DFT results

1. LiInAs (P-3m1): B1WC calculated band gap 0.64 eV
2. cubic gallium(III) nitride, applied [110]–[001] shear of +3.6%: GGA-PBEsol energy relative to the unstrained cell 6.940 meV/atom, shear stress 5.421 GPa
3. CaYAgGa (F-43m): r2SCAN+rVV10 volume 23.4 Å³ per atom
4. KSi (potassium monosilicide) (P3m1): r2SCAN+D4 volume 33.9 Å³ per atom [experimental value: KSi (P-43n): volume 31.40 Å³/atom (293 K, diffraction)]